Calculated properties

tetragonal LaC2 in I4/mmm, +1% biaxial strain in the (001) plane
functional: SevenNet-0 (machine-learned potential)
mean atomic volume: 17 Å^3/atom
lab value: unstrained LaC2 (I4/mmm): volume 16.95 Å³/atom (diffraction)

CNTi2 in #187
functional: r2SCAN
mean atomic volume: 12 Å^3/atom